## Cs2AcLaS4 (P2/m)
rev-vdW-DF2 results
average volume per atom: 33 A^3/atom

## AuTi7 (P4/mmm)
DFT (r2SCAN) results
density of states within about 0.2 eV of the Fermi energy: 1.461 states/eV per atom

## HgCdZn2S3Se (Amm2), +2.25% biaxial strain in the (100) plane, other dimensions held
ωB97X results
calculated E_g: 5.8 eV

## Al9NiTi2 (P-1)
BEEF-vdW results
density of states within about 0.4 eV of the Fermi energy: 0.490 states/eV per atom

## AuCuK2O4 (Amm2), on the lattice of Rb2CuAuO4
hybrid DFT (HSE06) results
calculated E_g: 2.3 eV

## Hf3Te2 (I4/mmm)
r2SCAN+D3(BJ) results
density of states within about 0.2 eV of the Fermi energy: 0.434 states/eV per atom

## rutile IrO2, +1% uniaxial strain along [110]
DFT-PBEsol results
average volume per atom: 11 A^3/atom
experimental value: unstrained IrO2 (P42/mnm): volume 10.68 Å³/atom (diffraction)

## In2MnSnS4 (I-42m)
r2SCAN+rVV10 results
calculated E_g: 0.3 eV

## Cu2Al2SeSTe2 (C2)
DFT (r2SCAN) results
crystallographic density D_x: 4.833 g/cc
mean distance to the closest neighbouring atom: 2.391 Å
unit-cell parameter a: 12.69 Å
b: 5.762 Å
lattice constant c: 5.756 Å
β (conventional cell): 116.6 °

## ZnSr2O3 (Immm)
r2SCAN+rVV10 results
directional harmonic mean hole mass ⟨1/m_h*⟩⁻¹: 1.672 mₑ

## SnHgAg2S2Te2 (Fmm2)
PET-OMAD-S (machine-learned potential) results
average volume per atom: 28 A^3/atom

## CuCoZr4 (Cmmm)
MACE-MPA-0 (machine-learned potential) results
remark: without LO-TO splitting
ω_max(Γ): 185 cm⁻¹

## In3Ir2Ti3 (P-62m)
DFT (r2SCAN) results
formation energy: -0.6 eV atom⁻¹

## Cd2SiO4 (I-42d)
DFT (r2SCAN) results
formation energy: -2.0 eV atom⁻¹

## Al2RuCa (P4/mmm)
hybrid DFT (HSE06) results
density of states within about 0.2 eV of the Fermi energy: 0.289 states/eV per atom
average band velocity magnitude at E_F: 6.305 10⁵ m/s
shear modulus (VRH average): 70.10 GPa
Young's modulus E in the Hill approximation: 167.8 GPa
c11: 205.8 GPa
c12: 55.21 GPa

## MgCdZnTe3 (Cm)
DFT (r2SCAN) results
calculated E_g: 1.5 eV